Computed values

Task: estimate the hybrid DFT (HSE06) result for the (100) face of orthorhombic AgInS₂ (silver indium sulfide) [#33] (7.0 Å film).
Answer: theoretical band-gap energy 2.1 eV
When bulk AgInS2 (Pna21) is measured, the band gap is 1.94 eV (powder, diffuse reflectance).

Task: estimate the HISS result for the (11-20) surface of Mg2SeTe [R-3m] (6.0 Å film).
Answer: theoretical band-gap energy 0.9 eV